Crystal  Symmetry  System  Functional  Remark  Result  experiment
α-WSi$_2$  -  -  revPBE  -  volume 13.8 Å³/atom  volume 13.48 Å³/atom (diffraction)
rutile SnO2  P42/mnm  -  MACE-MPA-0 (machine-learned potential)  -  ΔE (vs. C2/c phase) -267.8 meV/atom  -
pyrophanite (MnTiO3)  R-3  -  rigid-ion Morse (force field)  -  volume 11.2 Å³/atom  volume 10.89 Å³/atom (diffraction)
ordered Ge$_{0.1875}$Si$_{0.8125}$  No. 8  (001) in-plane biaxial strain of +1.6%  GFN1-xTB (tight binding)  -  volume 22.8 Å³/atom  -
NaFeMnO$_4$  No. 74  uniaxial [001] strain of -0.75%  DFT (PBE)  -  magnetization M 0.26 μ_B/atom  -
RuSi  No. 216  -  DFT (PBEsol)  doubtful: it includes the strain energy of another functional's geometry  ΔE (vs. P213 phase) 1051 meV/atom  -
LaAgZnAs$_2$  No. 156  strained +5.4% in shear between [1$\bar{1}$00] and [0001]  GW (G0W0 from PBE)  -  calculated direct band gap 0.559 eV  -
4H-SiC  No. 186  under uniaxial strain of +2.4% in the [1$\bar{1}$00] direction, other dimensions fixed  DFT (PBEsol)  -  calculated E$_g$ 1.98 eV  unstrained SiC (4H, P63mc): band gap 3.2 eV (300 K)
scheelite SrWO$_4$  No. 88  -  DFT (PBEsol)  without LO-TO splitting  highest optical phonon frequency at Γ 912 cm⁻¹  highest zone-centre phonon 921 cm⁻¹ (room-temperature Raman scattering)
AlBAsSb  No. 25  -  PET-OMat-S (machine-learned potential)  -  Debye temperature from elastic constants 360.0 K  -
anticotunnite Rb$_2$S  -  -  DFT (PBEsol)  -  volume 34.1 Å³/atom  Rb2S (Fm-3m): volume 37.31 Å³/atom (diffraction)
LaBiFe$_2$O$_6$  No. 123  -  r2SCAN meta-GGA  -  magnetization M 0.75 μ_B/atom  -
GaAl$_2$P$_3$  No. 119  (100) in-plane biaxial strain of +1%  rSCAN  -  volume 20.8 Å³/atom  -
C14 Laves phase TiFe$_2$  No. 194  -  DFT (PBEsol)  -  volume 11.8 Å³/atom  volume 13.00 Å³/atom (diffraction)
PbZnAsI  No. 25  -  DFT (PBEsol)  -  formation energy per atom -0.14 eV per atom  -
TiMoN$_2$  No. 164  -  PET-OMAD-S (machine-learned potential)  -  lowest zone-center optical phonon frequency (negative if imaginary) 203.1 cm⁻¹  -
Ta$_5$Pt$_3$Si$_8$  No. 6  (001) in-plane biaxial strain of +2.25%  WC  -  calculated E$_g$ 0.00 eV  -
Pb$_2$Pd  No. 139  -  optB88-vdW  -  volume 25.5 Å³/atom  Pb2Pd (I4/mcm): volume 22.95 Å³/atom (diffraction)
Pb4Te3Se  Pm-3m  +1% uniaxial strain along [110]  GFN1-xTB (tight binding)  -  volume 29.3 Å³/atom  -
HoMn9Ge2  I41/amd  -  DFT (PBE)  -  formation energy per atom -0.03 eV per atom  -
Co$_2$SiO$_4$  No. 227  spin-polarized, FM  DFT (PBE)  -  length of lattice vector a 8.157 angstrom; volumetric mass density 5.139 g/cm³; mean nearest-neighbour (NN) spacing 1.788 angstrom  Co2SiO4 (spinel, Fd-3m): density 5.17 g/cm³; Co2SiO4 (γ (spinel), Fd-3m): a = 8.139 Å (296 K, X-ray diffraction)
ordered Ge$_{0.5}$Si$_{0.5}$O$_2$  No. 7  uniaxial [010] strain of +0.5%  DFT (PBEsol)  -  length of lattice vector a 5.032 angstrom; unit-cell parameter b 7.095 angstrom; unit cell dimension c 5.147 angstrom; volumetric mass density 2.977 g/cm³; mean nearest-neighbour (NN) spacing 1.666 angstrom; distance from oxygen to the closest atom in its first coordination shell 1.619 angstrom  -
SnSi4C3Ge2  P3m1  at 10 GPa  DFT (PBEsol)  -  volumetric change -7.210 %  -
GeMoTe$_3$  -  isolated sheet  DFT (PBE)  not the ground state; doubtful: a missing or small moment may come from starting with too little spin, or none  magnetization M 0.02 μ_B/atom  -